Computed values

* NaCaSb [Pnma]: r2SCAN+rVV10 hole mass in the heaviest direction 1.08 mₑ, holes' distance to the next band at their edge 0.04 eV, electrons' least distance to the next band, among the states near their edge 0.00 eV, holes' least distance to the next band, among the states near their edge 0.00 eV, mean mass of the heavier carrier 0.70 mₑ
* rock-salt CdS [Fm-3m]: r2SCAN meta-GGA hole mass in the heaviest direction 0.517 mₑ, holes' distance to the next band at their edge 0.00 eV [experiment: CdS (wurtzite, P63mc): hole mass = 0.8 m_e]
* L21 LaCu$_{2}$In: r2SCAN+rVV10 magnetic moment 0.00 μB/atom
* Zn$_{3}$PI$_{3}$ [P3$_{1}$]: HSE06 hybrid DFT calculated least direct gap 3.05 eV
* scheelite-type LuVO$_{4}$ [I4$_{1}$/a]: DFT (PBEsol) (remark: without LO-TO splitting) highest zone-center phonon 827 cm-1 [experiment: highest zone-centre phonon = 830 cm⁻¹ (Raman)]
* TiMo$_{2}$Al [Fm-3m]: r2SCAN meta-GGA formation energy 0.03 eV/atom
* CuNbS$_{2}$ [Pnma]: r2SCAN meta-GGA density 5.52 g/cm³, energy above competing phases 67 meV/atom, cohesive energy 5.00 eV/atom
* ThAu$_{2}$Al$_{2}$ [P4/nmm]: r2SCAN meta-GGA calculated band gap 0.00 eV
* LiTl$_{2}$YF$_{6}$ [Fm-3m]: HSE06 hybrid DFT calculated band gap 5.65 eV
* LiPb3 [Pm-3m]: r2SCAN with the coupling to phonons Sommerfeld coefficient γ in r2SCAN 11.28 mJ/(mol K²)
* NaPbSeBr [P4/nmm]: r2SCAN, averaged at 300 K mean hole mass 0.21 mₑ
* BaSn$_{2}$OF$_{4}$ [I4/mmm]: r2SCAN+rVV10 density 5.68 g/cm³, energy above competing phases 119 meV/atom, cohesive energy 4.73 eV/atom
* Rb$_{2}$S$_{5}$ [C2]: DD-r2SCANH with spin-orbit coupling calculated band gap 3.61 eV
* ordered Ga$_{0.5}$Al$_{0.5}$Cl$_{2}$ [Pnna]: r2SCAN+rVV10 volume 26.2 Å³/atom
* ZnBeSe$_{2}$ [I-42d]: HSE06 hybrid DFT calculated band gap 3.61 eV
* PdCuCd$_{2}$ [Fm-3m]: DFT (PBEsol) density 10.23 g/cm³, states at Fermi level 0.32 per eV per atom
* TaVOs [I4mm]: r2SCAN meta-GGA magnetic moment 0.00 μB/atom
* PbMgGeO$_{4}$ [Pnma]: r2SCAN+rVV10 magnetic moment 0.00 μB/atom
* Mg$_{2}$ScSbO$_{6}$ [R3]: HSE06 hybrid DFT volume 10.9 Å³/atom
* NaLuPd6O8 [Pm-3]: r2SCAN meta-GGA magnetic moment 0.00 μB/atom
* NaAsS$_{2}$ [C2/c]: r2SCAN, of the electrons alone, at long wavelengths birefringence 1.039
* chalcopyrite CuAlS$_{2}$, carriers: electrons: PBEsol, with HSE06's band energies electron mobility from full matrix elements, along the best axis 400 cm²/(V s), electron mobility in the basal plane, where the crystal is tetragonal, trigonal or hexagonal 400 cm²/(V s), electron mobility along c 270 cm²/(V s), weighted electron mobility, the mobility times the density-of-states mass to the power 3/2 130 cm²/(V s), momentum relaxation time of electrons 73 fs, size of the Seebeck coefficient with 10¹⁸ electrons per cm³, by that model 360 μV/K
* HgGaBSe$_{4}$ [I-4]: r2SCAN meta-GGA volume 23.9 Å³/atom
* TlSe-type TlInSe$_{2}$: r2SCAN, of the electrons alone, at long wavelengths birefringence 0.151, refractive index 2.900 [experiment: refractive index = 2.99 (at 1150 nm, in the basal plane, Sellmeier fit to earlier ellipsometry data)]